1. NaZnScSe3 [Pnma]: r2SCAN+rVV10 V/N 22.7 Å^3/atom
2. scandium tantalum sulfide (ScTaS4) [P2/c]: HSE06 computed E_gap 1.58 eV
3. WNH3O3 [Cm]: r²SCAN density ρ 5.15 g/cc, E_hull (compound itself excluded from the hull) -19 meV atom⁻¹, cohesive energy 4.90 eV atom⁻¹
4. corundum-type Ta2Mg4O9: r2SCAN+rVV10 V/N 10.7 Å^3/atom [experimental value: volume = 10.82 Å³/atom (diffraction)]
5. ZrGeTe4 [Cmc2_1]: HSE06 computed Eg^dir 0.86 eV, computed band gap in the presence of spin-orbit coupling 0.63 eV [experimental value: optical gap = 0.5 eV (roughly, an indirect gap, at room temperature, from a Tauc plot, on bulk flakes)]
6. nickel gallium aluminum silicide (Ni3GaAl3Si2) [I-4m2]: r²SCAN optical transmission window width above the lowest-energy plasmon 0.00 eV, width of the hyperbolic energy window 0.00 eV, C* (CIE L*C*h) 23, CIE L* 63, CIELAB a* 23, CIE 1976 colour parameter b* -5
7. zirconium nickel germanide (ZrNiGe) [Pnma]: r²SCAN density ρ 7.93 g/cc, E_hull (compound itself excluded from the hull) 33 meV atom⁻¹, cohesive energy 5.56 eV atom⁻¹, Fermi-level density of states 0.17 per eV per atom
8. PtHfO4 [Cmmm], temperature: 300, grain: 20: Boltzmann equation in PET-MAD, on a structure that the potential relaxed and DFT didn't off-diagonal share of the lattice thermal conductivity at 300 K in an MLIP-based BTE calculation 0.0 %, 4-phonon scattering normalised by total scattering for heat-transporting modes at 300 K (phonon Boltzmann equation, MLFF) 5 %, phonon MFP at 50% of cumulative κL at 300 K from the Boltzmann transport equation with an MLIP 108.0 nm, direction-averaged κL for 20 nm grains at 300 K from the phonon BTE with an MLIP 10.09 W/mK
9. sodium gold sulfide (NaAu3S2) [R-3m]: r²SCAN computed Eg^dir 3.05 eV
10. Mg2SrSiH2 [P-3m1]: r²SCAN net magnetization 0.00 μ_B/atom
11. tetragonal double perovskite AuAgCs2Cl6: HSE06 computed Eg^dir 1.84 eV, density ρ 4.09 g/cc, E_hull (compound itself excluded from the hull) -5 meV atom⁻¹
12. monoclinic Ni4B3: r²SCAN transport spin polarisation Pt (negative for minority spin) 0.0 %, smallest principal plasma frequency 2.70 eV, free-carrier plasma frequency along the direction where it is highest 3.26 eV, ρλ product 16.5 10⁻¹⁶ Ω m², (ρλ)_min (best transport axis) 14.8 10⁻¹⁶ Ω m², ρ × λ (worst-case axis) 19.4 10⁻¹⁶ Ω m²
13. Li3ICl6 [P-1]: r2SCAN+D4 net magnetization 0.00 μ_B/atom
14. cesium nickel sulfide (Cs2Ni3S4) [Fmmm]: HSE06 computed Eg^dir 2.80 eV
15. YMgCCl [P-3m1]: HSE06+D3 computed Eg^dir 2.86 eV, density ρ 3.74 g/cc, E_hull (compound itself excluded from the hull) 38 meV atom⁻¹
16. La2CoMnO6 (lanthanum cobalt manganite) [C2/m]: HSE06 computed Eg^dir 2.90 eV